Computed values

Formula  Symmetry  Case  experiment  Method  Calculated smallest direct gap [eV]
R-Nb2O5  -  -  Nb2O5 (orthorhombic, Pbam): band gap = 3.5 eV  HSE06@PBE  4.865
ordered AlP0.25As0.75  Pmm2  -1.6% biaxial strain in the (001) plane  -  DFT-PBEsol  1.312
Cs2AgSbBr6 double perovskite  Fm-3m  -  -  DFT (LDA)  1.861
ordered Ga0.5Al0.5As  Cm  +0.8% uniaxial strain along [100]  -  TPSS  1.278
PbTe  -  sheet  -  HSE06@PBE  1.519
Na2CO3  C2/m  +1% biaxial strain in the (010) plane  -  HSE06@PBE  6.005
BaSrTi2O6  Cm  +1% uniaxial strain along [100]  BaSrTi2O6 (alloy, Pm-3m): smallest direct gap = 3.96 eV (film, optical transmittance)  PW91  2.378
BN  -  sheet  -  DFT-PBEsol  4.632
W2MoS6  -  sheet, +2.4% uniaxial strain along a shortest lattice vector  -  PBE+rVV10L  1.752
GaPO4  I-4  -  GaPO4 (P3121): band gap = 7.1 eV  DFT-PBEsol  5.053
ScInN2  R-3m  -  -  DFT-PBE  2.294
zinc blende ZnS  -  +1% biaxial strain in the (001) plane  unstrained ZnS (sphalerite, F-43m): band gap = 3.6 eV (at Γ)  PBE0@PBE  4.191